Simulation summary

Compound, Symmetry, Method, Result, experiment
Zr3Cu4Pb2, P-62m, SevenNet-0 (machine-learned potential), shear modulus (Hill average) 18.14 GPa; Young's modulus (Hill average) 51.09 GPa; elastic constant C11 104.3 GPa; elastic constant C12 86.16 GPa; elastic constant C13 85.00 GPa; elastic constant C33 111.7 GPa, -
face-centered cubic palladium, -, EAM (force field), shear modulus (Hill average) 49.38 GPa; Young's modulus (Hill average) 136.6 GPa; elastic constant C11 232.8 GPa; elastic constant C12 175.7 GPa; elastic constant C44 71.30 GPa; Poisson's ratio (Hill average) 0.383, "shear modulus = 46.1 GPa (fcc), Young's modulus = 117 GPa (cold worked), C11 = 227 GPa (fcc, 300 K), C12 = 177.1 GPa (single crystal, 293 K, ultrasonic), C44 = 72 GPa (fcc, 300 K), Poisson's ratio = 0.394 (fcc)"
Sr2RuSnO6, #12, SevenNet-l3i5 (machine-learned potential), shear modulus (Hill average) 47.44 GPa; Young's modulus (Hill average) 129.2 GPa; Poisson's ratio (Hill average) 0.362; longitudinal speed of sound in a polycrystal 5.975 km/s; transverse speed of sound in a polycrystal 2.779 km/s; elastic Debye temperature 393.5 K, -
cubic GeTe, Fm-3m, SevenNet-0 (machine-learned potential), shear modulus (Hill average) 35.97 GPa; Young's modulus (Hill average) 89.78 GPa; elastic constant C11 169.4 GPa; elastic constant C12 4.29 GPa; elastic constant C44 19.04 GPa; Poisson's ratio (Hill average) 0.248, "GeTe (R3m): shear modulus = 23.4 GPa (ultrasonic pulse-echo time of flight), Young's modulus = 50.9 GPa (resonant ultrasound spectroscopy at room temperature), Poisson's ratio = 0.27 (resonant ultrasound spectroscopy at room temperature)"